Calculated properties

Ba2Cu(AsO4)2 (C2/m) was studied in r2SCAN+U, where its cell volume per atom equals 17.3 Å3/atom.

CaY2Hf3Te3 (I4/mmm) was studied in DFT (r2SCAN), where its cell volume per atom equals 26.9 Å3/atom.

Within hybrid DFT (HSE06), the magnesium cadmium telluride MgCd3Te4 (P-43m) is found to have a cell volume per atom of 34.9 Å3/atom.

Within DFT (r2SCAN), ZnGa2SiN4 (Pmn21) is found to have a cell volume per atom of 10.8 Å3/atom.

Within r2SCAN+rVV10, the cesium potassium magnesium fluoride CsK2Mg3F9 (Cmcm) is found to have a cell volume per atom of 13.6 Å3/atom.

Within DFT (r2SCAN), Ti2AuN MAX phase (spin polarisation off) is found to have a cell volume per atom of 13.3 Å3/atom.

Within hybrid DFT (HSE06), the rubidium zinc oxide Rb2Zn2O3 (P21/m) is found to have a cell volume per atom of 17.2 Å3/atom.

Experiment gives Cu2ZnSiS4 (Pmn21) a volume of 18.26 Å³/atom (296 K, diffraction). Within r2SCAN+rVV10, Cu2ZnSiS4 (I-42m) is found to have a cell volume per atom of 17.7 Å3/atom.

Rh3PdBe3 (I4mm) was studied in DFT (r2SCAN), where its cell volume per atom equals 11.2 Å3/atom.

Within DFT (r2SCAN), BeB2N2 (R-3m) is found to have a cell volume per atom of 6.1 Å3/atom.

Within DFT (r2SCAN), the Fe-Co compound FeCo11 (P-3m1) is found to have a cell volume per atom of 10.9 Å3/atom.

CsK2Sc9Te12 (P-3m1) was studied in r2SCAN+rVV10, where its cell volume per atom equals 29.2 Å3/atom.

Experimentally, Al2Ti7O15 (C2/m) has a volume of 10.13 Å³/atom (diffraction). the aluminum titanium oxide Al2Ti7O15 (C2/m) was studied in DFT (r2SCAN), where its cell volume per atom equals 10.4 Å3/atom.

Within DFT (r2SCAN), the Cu-Be compound Cu4Be (I4/m) is found to have a cell volume per atom of 10.7 Å3/atom.

the cesium titanium iridium antimonide CsTi2Ir8Sb2 (Amm2) was studied in DFT (r2SCAN), where its cell volume per atom equals 22.1 Å3/atom.

SrCa2SbBO3 (P63/mmc) was studied in DFT (r2SCAN), where its cell volume per atom equals 19.3 Å3/atom.